DFT results

AgRuO3 (R-3c) by DFT (r2SCAN) -> largest atomic moment 1.22 μB, magnetisation 0.00 T, lead of parallel spins over the best other order -97 meV per magnetic atom
LiEuAlF6 (P-31c) by DFT (r2SCAN) -> formation energy -3.8 eV per atom
Sc2CdC (P63/mmc) by DFT (r2SCAN) -> volume 18 Å³ per atom
KAuSn2Sb (I4mm) by DFT-PBE -> magnetic moment 0.0 μB per atom
Mg4ReN5 (P-1) by DFT-PBEsol -> volume 13 Å³ per atom
AgMnSbBr6 (Pnn2) by r2SCAN+U -> largest atomic moment 4.56 μB, magnetisation 0.00 T, lead of parallel spins over the best other order -2 meV per magnetic atom
BaFe2O4 (Ima2) by r2SCAN+U -> largest atomic moment 3.65 μB, magnetisation 0.00 T, lead of parallel spins over the best other order -319.7 meV per magnetic atom; vs observed: BaFe2O4 (gamma, stuffed tridymite, orthorhombic Cmc2_1, Cmc21): ordered moment 3.74 μB (for Fe, 300 K, neutron powder diffraction)
CuNiF6 (R-3), element: Li by DFT (r2SCAN) -> mean voltage of filling it with Li 5.69 V, capacity on filling it with Li 110 mAh/g